Na2Mg2NiH6 (Pnma): calculated and measured properties

Volume: measured: 11.89 Å³/atom (293 K, diffraction) | calculated: r2SCAN 11.49 Å³/atom